Calculated properties

Y₁₀CdAg [I4/mmm] by PBEsol → volume 28.7 Å³/atom
TiNbGe₂Si₂ [F222] by r2SCAN → DOS near EF (about ±0.2 eV) 0.275 states/eV per atom, shear modulus (VRH average) 115.8 GPa, modulus of elasticity (Hill average) 276.7 GPa, polycrystalline Poisson's ratio ν (Hill average) 0.195, longitudinal acoustic velocity (polycrystalline average) 6.983 km s⁻¹, S-wave velocity of the polycrystalline material 4.300 km s⁻¹
PdFe8Pt [Cmmm] by PBEsol → volume 12.1 Å³/atom
Cs₃KRb₂O₆ [Imm2] by HSE06 → computed energy gap 3.16 eV
Sn₃SeTe₂ [P-3m1] by PET-OMAD-S (machine-learned potential) → volume 29.3 Å³/atom
ordered SnTaS₀.₅Se₃.₅ [P3m1] by optB88-vdW → DOS near EF (about ±0.4 eV) 0.354 states/eV per atom
Li₂CdSiS₂Te₂ [C2] by PBEsol → formation energy per atom -0.72 eV per atom
Hf₂ZrN [Cmmm] by optB88-vdW → volume 17.7 Å³/atom
tellurium [R-3] by r2SCAN → volume 36.8 Å³/atom; vs measured: Te (P3121): volume 33.99 Å³/atom (diffraction)
pyrochlore Bi2Sn2O7 [Fd-3m], +1% biaxial strain in the (110) plane by PET-OMAD-S (machine-learned potential) → elastic strain energy 2.194 meV/atom, average in-plane normal stress (+ tensile, − compressive) 2.560 GPa
LaAu₄In₃ [P4/mmm] by r2SCAN+rVV10 → DOS near EF (about ±0.2 eV) 0.463 states/eV per atom
Ti2SiBiTe2 [P-4m2] by r2SCAN+rVV10 → computed energy gap 0.00 eV